Computed values

Compound & Space group & Case & Theory & Remark & Result & experiment \\
\hline
Mo3Ge2Si4 & Fmmm & compare: mixture & LDA & - & V_LDA 13.55 Å3/atom; LDA formation energy -0.453 eV per atom & - \\
TaAu₂ & I4/mmm, No. 139 & compare: mixture & LDA & - & V_LDA 16.61 Å3/atom; LDA formation energy -0.137 eV per atom & - \\
Nb₄MnAlSi₂ & I4/mcm, No. 140 & compare: mixture & LDA & - & V_LDA 14.82 Å3/atom; LDA formation energy -0.456 eV per atom; highest LDA on-site magnetic moment 1.61 Bohr magnetons & - \\
PbB2O4 & Pbcn & compare: mixture & LDA & - & V_LDA 11.86 Å3/atom; LDA formation energy -2.330 eV per atom & PbB2O4 (phase not stated): formation enthalpy -1556 kJ/mol (298 K) \\
La6AgSb5 & C2/m & compare: mixture & LDA & - & V_LDA 32.28 Å3/atom; LDA formation energy -1.034 eV per atom & - \\
Tb₂Br₃ & C2/m, No. 12 & compare: elements & LDA & 4f levels left out & V_LDA 27.44 Å3/atom; LDA formation energy -1.547 eV per atom & - \\
SrCa₂N₂ & C2/m, No. 12 & compare: mixture & LDA & - & V_LDA 17.64 Å3/atom; LDA formation energy -0.968 eV per atom & - \\
Cs₂Ba₄CuZn₄Ge₄Si₂₅ & I4̄, No. 82 & compare: mixture & LDA & - & V_LDA 20.67 Å3/atom; LDA formation energy -0.231 eV per atom & - \\
NaHg₂ & P6/mmm, No. 191 & compare: elements & LDA & - & V_LDA 21.92 Å3/atom; LDA formation energy -0.291 eV per atom & volume 23.58 Å³/atom (diffraction), formation enthalpy -18.5 kcal/mol \\
Lu₁₅MgTi₇SbO₄₀ & P1, No. 1 & compare: mixture & LDA & - & V_LDA 13.33 Å3/atom; LDA formation energy -3.548 eV per atom & - \\
Mg₂SnTe₄ & I4̄, No. 82 & compare: mixture & LDA & - & V_LDA 32.70 Å3/atom; LDA formation energy -0.481 eV per atom & - \\
MgB₂C₂ & Cmce, No. 64 & compare: elements & LDA & - & V_LDA 9.22 Å3/atom; LDA formation energy -0.166 eV per atom & - \\
Y₆Nb₃C₈ & P3̄1m, No. 162 & compare: mixture & LDA & - & V_LDA 14.27 Å3/atom; LDA formation energy -0.406 eV per atom; highest LDA on-site magnetic moment 0.00 Bohr magnetons & - \\
AgVF6 & C2/m & compare: structure & LDA & - & V_LDA 13.34 Å3/atom; LDA formation energy -2.473 eV per atom & - \\
ScNi4Sn & F-43m & compare: elements & LDA & - & V_LDA 12.72 Å3/atom; LDA formation energy -0.469 eV per atom & volume 13.67 Å³/atom (diffraction) \\
RhBe & Pm-3m & compare: elements & LDA & - & V_LDA 10.18 Å3/atom; LDA formation energy -0.616 eV per atom & - \\
NaRh₅P₃ & P4/nmm, No. 129 & compare: mixture & LDA & - & V_LDA 14.56 Å3/atom; LDA formation energy -0.765 eV per atom & - \\
K₂PbHgS₄ & I4̄2m, No. 121 & compare: mixture & LDA & - & V_LDA 23.90 Å3/atom; LDA formation energy -0.637 eV per atom & - \\
Y2Zn & Pnma & compare: mixture & LDA & - & V_LDA 23.75 Å3/atom; LDA formation energy -0.263 eV per atom & - \\
NbPtAl & F-43m & compare: mixture & LDA & - & V_LDA 17.79 Å3/atom; LDA formation energy -0.682 eV per atom & - \\
ScZrNi & P4/mbm, No. 127 & compare: structure & LDA & - & V_LDA 17.30 Å3/atom; LDA formation energy -0.314 eV per atom; highest LDA on-site magnetic moment 0.00 Bohr magnetons & - \\
Zr₂TiVN₄ & R3̄m, No. 166 & compare: mixture & LDA & - & V_LDA 10.13 Å3/atom; LDA formation energy -1.885 eV per atom; highest LDA on-site magnetic moment 0.00 Bohr magnetons & - \\
Sm₃Ru₄Ge₁₃ & Pm3̄n, No. 223 & compare: mixture & LDA & 4f levels left out & V_LDA 17.69 Å3/atom; LDA formation energy -0.487 eV per atom & volume 18.32 Å³/atom (diffraction) \\
NdSc₇Hf₈N₁₆ & R3̄m, No. 166 & compare: mixture & LDA & 4f levels left out & V_LDA 11.32 Å3/atom; LDA formation energy -2.208 eV per atom & - \\
SrMnGe & P4/nmm, No. 129 & compare: elements & LDA & - & V_LDA 21.51 Å3/atom; LDA formation energy -0.244 eV per atom; highest LDA on-site magnetic moment 2.80 Bohr magnetons & volume 24.24 Å³/atom (diffraction) \\
La₄CuSb₄ & P4̄3m, No. 215 & compare: mixture & LDA & - & V_LDA 29.70 Å3/atom; LDA formation energy -1.104 eV per atom & - \\
Pd₃Pb₂S₂ & R3̄m, No. 166 & compare: structure & LDA & - & V_LDA 19.50 Å3/atom; LDA formation energy -0.457 eV per atom & - \\
Mn₂TiSi₄O₁₂ & P1̄, No. 2 & compare: mixture & LDA & - & V_LDA 11.77 Å3/atom; LDA formation energy -2.737 eV per atom; highest LDA on-site magnetic moment 3.66 Bohr magnetons & - \\
Al2Si2O7 & P21/c & compare: mixture & LDA & - & V_LDA 9.18 Å3/atom; LDA formation energy -3.228 eV per atom & Al2Si2O7 (metakaolinite): formation enthalpy -792.7 kcal/mol, or -3.125 eV/atom (298 K) \\
Cr₂SnF₈ & P1̄, No. 2 & compare: mixture & LDA & - & V_LDA 12.61 Å3/atom; LDA formation energy -2.655 eV per atom; highest LDA on-site magnetic moment 2.23 Bohr magnetons & - \\
Mo20FeSi42 & P2 & compare: mixture & LDA & - & V_LDA 12.96 Å3/atom; LDA formation energy -0.540 eV per atom; highest LDA on-site magnetic moment 1.04 Bohr magnetons & - \\
NaCu₆Rh₉O₁₈ & P31m, No. 157 & compare: mixture & LDA & - & V_LDA 11.66 Å3/atom; LDA formation energy -0.936 eV per atom; highest LDA on-site magnetic moment 0.00 Bohr magnetons & - \\